Within PBEsol, WRuCo6 (space group #187) is found to have a net magnetic moment μ of 0.41 Bohr magnetons per atom.

ordered CuSn0.5Si0.25Ge0.25O3 (space group #146) was studied in r²SCAN+rVV10, where its net magnetic moment μ equals 0.20 Bohr magnetons per atom.

Within LAK, bcc Fe (space group #229) is found to have a net magnetic moment μ of 2.71 Bohr magnetons per atom. Experimentally, Fe (Im-3m) has a saturation moment per atom of 2.22 μB (bulk).

Within LAK, BaSrRu2O6 (space group Fm-3m) (remark: doubtful: the cells may be in different spin or electronic states, so their differences needn't come from the stated change) is found to have a net magnetic moment μ of 0.49 Bohr magnetons per atom.

HgMnHfF7 (space group #63) was studied in r²SCAN, where its net magnetic moment μ equals 0.50 Bohr magnetons per atom.

Within LDA, Mo3ReS5Se3 (space group #156) (+0.8% biaxial strain in the (0001) plane) is found to have a net magnetic moment μ of 0.00 Bohr magnetons per atom.

Within r²SCAN, FeNbSe4 (space group #187) (+2.4% biaxial strain in the (0001) plane, other dimensions held) is found to have a net magnetic moment μ of 0.36 Bohr magnetons per atom.

RuTiAl2 (space group Fm-3m) was studied in PBE, where its net magnetic moment μ equals 0.12 Bohr magnetons per atom.

Mn2Te3 (space group #167) (-0.8% biaxial strain in the (0001) plane) was studied in WC, where its net magnetic moment μ equals 0.00 Bohr magnetons per atom.

Within LDA, Sr2TiMnO6 (space group P4/mmm) (+4.5% shear strain between [110] and [001]) (remark: not the ground state) is found to have a net magnetic moment μ of 0.30 Bohr magnetons per atom.

L10-ordered MnGa (at 6 GPa) was studied in r²SCAN, where its net magnetic moment μ equals 1.37 Bohr magnetons per atom.

K2AuFeH6 (space group P4/mmm) was studied in AM05, where its net magnetic moment μ equals 0.18 Bohr magnetons per atom.

LiSrTiH6 (space group #216) (-3% uniaxial strain along [111]) was studied in r²SCAN, where its net magnetic moment μ equals 0.11 Bohr magnetons per atom.

Within r²SCAN+rVV10, ordered ReSe1.5Te0.5 (space group #156) is found to have a net magnetic moment μ of 0.10 Bohr magnetons per atom.

Within revPBE, LaFeS3 (space group #221) is found to have a net magnetic moment μ of 0.57 Bohr magnetons per atom.

MnPtGa (space group #194) (-1.6% biaxial strain in the (0001) plane) was studied in LDA, where its net magnetic moment μ equals 1.04 Bohr magnetons per atom. In experiments on unstrained MnPtGa (Ni2In type, P63/mmc), the saturation moment per atom is 0.8767 μB (powder, 4 K, VSM magnetometry).

Within PBEsol, FeGeSi (space group #46) (+5.4% shear strain between [001] and [100]) is found to have a net magnetic moment μ of 0.37 Bohr magnetons per atom.

VHfSSe3 (space group #156) was studied in RPBE, where its net magnetic moment μ equals 0.17 Bohr magnetons per atom.

Within LDA+U, H2CoO2 (space group #164) is found to have a net magnetic moment μ of 0.60 Bohr magnetons per atom.

CdCl2-type CoCl2 (+1.6% uniaxial strain along [11-20], other dimensions held) was studied in B3LYP, where its net magnetic moment μ equals 1.00 Bohr magnetons per atom.

Within PBE+U, NaCuVO4 (space group #95) is found to have a net magnetic moment μ of 0.14 Bohr magnetons per atom.

K2ReBr6 (space group Fm-3m) (on the lattice of K2ReCl6) was studied in PBE, where its net magnetic moment μ equals 0.33 Bohr magnetons per atom.

Within PBEsol, CoNiO2 (space group R-3m) (+2.4% biaxial strain in the (11-20) plane, other dimensions held) is found to have a net magnetic moment μ of 0.25 Bohr magnetons per atom.

Within PBE, MnFePtNi5 (space group #123) is found to have a net magnetic moment μ of 1.22 Bohr magnetons per atom.

Mn4AuZn3 (space group #123) (+1% uniaxial strain along [100]) was studied in LDA (VWN), where its net magnetic moment μ equals 1.67 Bohr magnetons per atom.

Fe2Ni3 (space group R-3m) (+1.5% biaxial strain in the (0001) plane, other dimensions held) was studied in PBE, where its net magnetic moment μ equals 1.40 Bohr magnetons per atom. Experiment gives unstrained Fe0.4Ni0.6 (alloy, Fm-3m) a saturation moment per atom of 1.45 μB.

Within PBEsol, Mn3TeO6 (space group #148) (-0.5% uniaxial strain along [11-20]) is found to have a net magnetic moment μ of 1.50 Bohr magnetons per atom.

Within r²SCAN, NiSnO3 (space group #148) is found to have a net magnetic moment μ of 0.00 Bohr magnetons per atom.

TiMnAl (space group #38) was studied in PBE, where its net magnetic moment μ equals 0.10 Bohr magnetons per atom.

TiV2NbO8 (space group #65) (+1.2% biaxial strain in the (100) plane) was studied in HSE06, where its net magnetic moment μ equals 0.25 Bohr magnetons per atom.

Within r²SCAN, Fe6CoPt (space group P4/mmm) is found to have a net magnetic moment μ of 2.39 Bohr magnetons per atom.

MnTi2O5 (space group #63) was studied in r²SCAN, where its net magnetic moment μ equals 0.00 Bohr magnetons per atom.